Simulation summary

Q: What does PBEsol give for C14 Laves phase TaCo2 (biaxial ε∥ = +3.6%, (10-10) plane)?
A: The density of states within about 0.4 eV of the Fermi energy is 1.520 states/eV per atom, the energy relative to the unstrained structure is 43.44 meV/atom and the average in-plane normal stress (+ tensile, − compressive) is 15.13 GPa.

Q: What does r²SCAN give for Mn3Pt (space group #115) (-0.8% [100] uniaxial strain)?
A: The density of states within about 0.4 eV of the Fermi energy is 0.619 states/eV per atom and the highest spin moment of any atom is 3.486 μB.
In the lab, unstrained Mn3Pt (Pm-3m) shows an ordered moment of 3 μB (for Mn, 77 K, neutron powder diffraction).

Task: estimate the MS1 result for Ir3Rh3Pt2Al8 (space group #42) (Fmm2-type order, 71% pairs of dissimilar atoms).
Answer: density of states within about 0.4 eV of the Fermi energy 0.262 states/eV per atom

Q: What does LDA give for MnSe (space group #63) (constrained to the TiSe lattice)?
A: The density of states within about 0.4 eV of the Fermi energy is 0.970 states/eV per atom, the spin polarization around the Fermi energy is -17.41 % and the highest spin moment of any atom is 3.650 μB.

Q: What does PBEsol give for Pd4In3Sn3 (space group #2)?
A: The density of states within about 0.4 eV of the Fermi energy is 0.370 states/eV per atom and the energy per atom referenced to the P2/c atomic arrangement is 0.766 meV/atom.

Q: What does optB88-vdW give for TaRh (space group #51)?
A: The density of states within about 0.4 eV of the Fermi energy is 0.831 states/eV per atom.

Q: What does HSE06 give for Nb2Ti3S2Se8 (space group #156) (constrained to the Nb2Sn3S2Se8 lattice)?
A: The density of states within about 0.4 eV of the Fermi energy is 0.373 states/eV per atom.

Task: estimate the HSEsol result for Ir2BC (space group P-6m2) (remark: doubtful: the average over energy may be far from the value at the Fermi level itself, and can even change the other way).
Answer: density of states within about 0.4 eV of the Fermi energy 0.306 states/eV per atom